Formula; Space group; System; Theory; Result; experiment
Ga3Al3As2Sb4; P3m1, trigonal; -; LDA; volume per atom 26.4 Å³/atom; -
ordered LiTe0.25S0.75; P1, triclinic; -; PBEsol; formation enthalpy -0.88 eV/atom; -
beta-CuCNS; P6_3mc, hexagonal; -1% (10-10) biaxial strain; PBEsol; theoretical minimum direct band gap 2.201 eV; CuCNS (rhombohedral beta-CuCNS, R3m): smallest direct gap 3.84 eV (film, UV-vis absorption)
GeSi3C3Sn; Cm, monoclinic; +1% (010) biaxial strain; r²SCAN; "total energy per atom referenced to zero strain 2.897 meV per atom; average in-plane stress (σxx + σyy)/2 (tensile > 0) 3.399 GPa"; -